Os3H2C8O8S2 (C2/c): calculated and measured properties

Volume: calculated: r2SCAN+rVV10 15.22 Å³/atom | lab: 16.31 Å³/atom (diffraction)